## TaTi (Cmmm, no. 65), under uniaxial strain of +1.5% in the [100] direction
EAM (force field) results
E(ε) − E(0): 0.870 meV per atom
uniaxial stress (tension positive): 1.051 GPa

## B6N5P (P-6m2)
PBE+D3(BJ) results
formation energy per atom: -0.5 eV atom⁻¹

## BiAuCu2 (F-43m, no. 216)
DFT-PBE results
average volume per atom: 18 Å^3/atom

## MnCoNi2 (Pmmm), +1.5% uniaxial strain along [010]
MEAM (force field) results
average volume per atom: 11 Å^3/atom

## WSSe, nanosheet, biaxially strained in plane by +1.6%
DFT-PBE results
E(ε) − E(0): 7.342 meV per atom
mean in-plane stress (σxx + σyy)/2 (negative in compression): 2.388 N/m

## Au2O3 (Fdd2, no. 43)
DFT-PBEsol results
calculated E_gap: 0.9 eV

## Re6ScGe6 (P6/mmm, no. 191)
DFT-r2SCAN results
D(E) averaged from about 0.4 eV below to about 0.4 eV above EF: 0.720 states/eV per atom

## scheelite-type NaO4I (I41/a)
DFT-PBE results
remark: without LO-TO splitting
maximum zone-center phonon frequency (no LO-TO splitting): 798 cm^-1
observed: highest zone-centre phonon 847.3 cm⁻¹ (powder, 293 K, Raman)